| compound | symmetry | case | measured | method | remark | result |
|---|---|---|---|---|---|---|
| AgAuI2 | P3m1 | - | - | GGA-PBEsol | - | calculated energy band gap 0.15 eV |
| IrCu<sub>2</sub>Al<sub>3</sub> | Cmmm | +2.4% (001) biaxial strain | - | GGA-PBEsol | - | electronic DOS in a window of about ±0.2 eV centered on the Fermi energy 0.273 states/eV per atom; total energy per atom referenced to zero strain 7.358 meV atom⁻¹; average in-plane normal stress (+ tensile, − compressive) 4.086 GPa |
| Zr<sub>2</sub>InC MAX phase | - | -3% (0001) biaxial strain | - | MACE-MPA-0 (machine-learned potential) | - | total energy per atom referenced to zero strain 29.37 meV atom⁻¹; average in-plane normal stress (+ tensile, − compressive) -8.781 GPa |
| Mn<sub>2</sub>PtPdNi<sub>4</sub> | Pmmm | - | - | MACE-MPA-0 (machine-learned potential) | - | bulk elastic modulus 180 GPa |
| CuCl<sub>2</sub> | R-3m | - | CuCl2 (monoclinic layered, C2/m): ordered moment 0.5 μB (for Cu, 2 K, neutron powder diffraction) | LDA | - | electronic DOS in a window of about ±0.2 eV centered on the Fermi energy 1.899 states/eV per atom; Fermi-surface average of v<sub>F</sub> 1.449 10⁵ m/s; largest atomic spin magnetic moment 0.000 μB |
| hcp Zn | P6<sub>3</sub>/mmc | - | a = 2.66, c = 4.937 Å (hcp) | GGA-PBEsol | doubtful | unit-cell edge length c 4.854 Å |
| HgZnS<sub>2</sub> | P3m1 | - | - | GGA-PBEsol | - | directional harmonic mean hole mass ⟨1/m<sub>h</sub>*⟩⁻¹ 0.172 m0 |
| WSe3 | P6/mmm | - | - | SevenNet-l3i5 (machine-learned potential) | - | ΔH<sub>f</sub> 0.24 eV per atom |
| Sc2GeSiO7 | Cm | - | - | SevenNet-l3i5 (machine-learned potential) | - | VRH shear modulus G 59.56 GPa; Hill Young's modulus E<sub>H</sub> 157.4 GPa; Poisson's ratio (Hill) 0.322; longitudinal sound speed in the polycrystalline material 7.817 km/s; transverse acoustic velocity v<sub>T</sub> in polycrystalline form 4.009 km/s; Debye temperature derived from elastic moduli 578.7 K |
| CdZn4SSe4 | Imm2 | - | - | r²SCAN | - | unit-cell edge length a 4.029 Å; b lattice parameter 20.12 Å; unit-cell edge length c 5.723 Å; mass density 5.168 g/cm3; average nearest-neighbor distance 2.425 Å; minimum first-shell distance around Zn 2.332 Å |
| GeSi<sub>3</sub>O<sub>8</sub> | C2/m | +1.5% (100) biaxial strain | - | SevenNet-l3i5 (machine-learned potential) | - | volume per atom 8.5 A^3/atom |
| PbGeSe<sub>4</sub> | Cmmm | - | - | GGA-PBE | - | volume per atom 28.5 A^3/atom |
| Li2PbGeS4 | I-4 | -3% biaxial strain in the (001) plane | - | PBE+D3 | - | electron band mass 0.86 m0 |
| TaWMo3N5 | P3m1 | - | - | LDA | - | calculated energy band gap 0.00 eV |
| Hf<sub>4</sub>SSe<sub>5</sub>Te<sub>2</sub> | P3m1 | - | - | PBE+D3(BJ) | - | mass density 7.763 g/cm3; average nearest-neighbor distance 2.677 Å; unit-cell edge length a 3.726 Å; unit-cell edge length c 24.84 Å; average Hf-site bond length (6 nearest neighbors) 2.702 Å |
| HfZr<sub>2</sub>N<sub>3</sub> | Cm | ε_[001] = +1.2%, uniaxial | - | r²SCAN | - | electronic DOS in a window of about ±0.4 eV centered on the Fermi energy 0.248 states/eV per atom; total energy per atom referenced to zero strain 1.698 meV atom⁻¹; uniaxial tensile stress (negative in compression) 3.853 GPa |
| Al<sub>2</sub>BAs<sub>3</sub> | P3m1 | - | - | GGA-PBE | - | calculated minimum direct band gap 0.340 eV |
| MnFe4Pt2Pd3 | Pm | on the lattice of MnFe4Pt2Ni3 | - | GGA-PBE | - | net spin moment 1.63 μB/atom |
| Ag<sub>3</sub>In<sub>3</sub>AuSb | Pmm2 | - | - | GGA-PBEsol | - | unit-cell edge length a 4.197 Å; b lattice parameter 9.087 Å; unit-cell edge length c 4.415 Å; mass density 9.731 g/cm3; average nearest-neighbor distance 2.868 Å |
| LiAgTa<sub>2</sub>O<sub>6</sub> | R3 | - | - | GGA-PBE | - | ΔH<sub>f</sub> -2.33 eV per atom |
| NbV<sub>3</sub>O<sub>8</sub> | Cm | ↑↓↑↓ spin stacking of (010) planes | - | GGA-PBE | - | electronic DOS in a window of about ±0.4 eV centered on the Fermi energy 0.422 states/eV per atom; largest atomic spin magnetic moment 0.986 μB |
| AlP | F-43m | on the lattice of AlAs | unstrained AlP (F-43m): band gap 2.42 eV (298 K) | HSE06@PBE | - | calculated energy band gap 2.47 eV |
| YRu<sub>3</sub>Si<sub>2</sub> | P6/mmm | ε<sub>biax</sub> = -1.5% in the (11-20) plane, all other strains zero | - | LDA | - | electronic DOS in a window of about ±0.2 eV centered on the Fermi energy 0.862 states/eV per atom; total energy per atom referenced to zero strain 10.54 meV atom⁻¹; average in-plane normal stress (+ tensile, − compressive) -7.831 GPa |
| ZrSiC<sub>2</sub> | P6<sub>3</sub>mc | ε_[0001] = -0.75%, uniaxial | - | r²SCAN | - | directional harmonic mean hole mass ⟨1/m<sub>h</sub>*⟩⁻¹ 0.741 m0; total energy per atom referenced to zero strain 0.749 meV atom⁻¹; uniaxial tensile stress (negative in compression) -2.394 GPa |
| MgCdSn2O6 | R3 | -1% biaxial strain in the (0001) plane | - | PBEsol+D3 | - | directional harmonic mean hole mass ⟨1/m<sub>h</sub>*⟩⁻¹ 2.061 m0 |
| TiSn2Se6 | P-3m1 | - | - | PBE+D3(BJ) | - | ΔH<sub>f</sub> -0.59 eV per atom |
| CdZn<sub>5</sub>S<sub>6</sub> | Cm | +2.4% (100) biaxial strain | - | GGA-PBE | - | unit-cell edge length a 19.96 Å; b lattice parameter 3.986 Å; unit-cell edge length c 6.549 Å; mass density 4.026 g/cm3; average nearest-neighbor distance 2.383 Å; minimum first-shell distance around S 2.342 Å |
| NiWO<sub>4</sub> | P2/c | ε<sub>biax</sub> = +1.5% in the (001) plane, all other strains zero | unstrained NiWO4 (P2/c): ordered moment 2.25 μB (single crystal, for Ni, single-crystal neutron diffraction) | GGA-PBE | - | directional harmonic mean hole mass ⟨1/m<sub>h</sub>*⟩⁻¹ 2.538 m0; largest atomic spin magnetic moment 1.571 μB; total energy per atom referenced to zero strain 4.449 meV atom⁻¹; average in-plane normal stress (+ tensile, − compressive) 4.652 GPa |
| Cd<sub>2</sub>HgSeTe<sub>2</sub> | I-4m2 | - | - | PBEsol+D3 | - | volume per atom 31.9 A^3/atom |
| CdHgBr<sub>4</sub> | P-4m2 | +0.75% (001) biaxial strain | - | PBE+D3(BJ) | without LO-TO splitting | highest optical phonon frequency at Γ 186 1/cm |
| CdBeF<sub>4</sub> | Cmmm | - | - | GGA-PBEsol | - | volume per atom 11.1 A^3/atom |
| Pd | - | - | volume 14.71 Å³/atom (diffraction) | EAM (force field) | - | volume per atom 14.7 A^3/atom |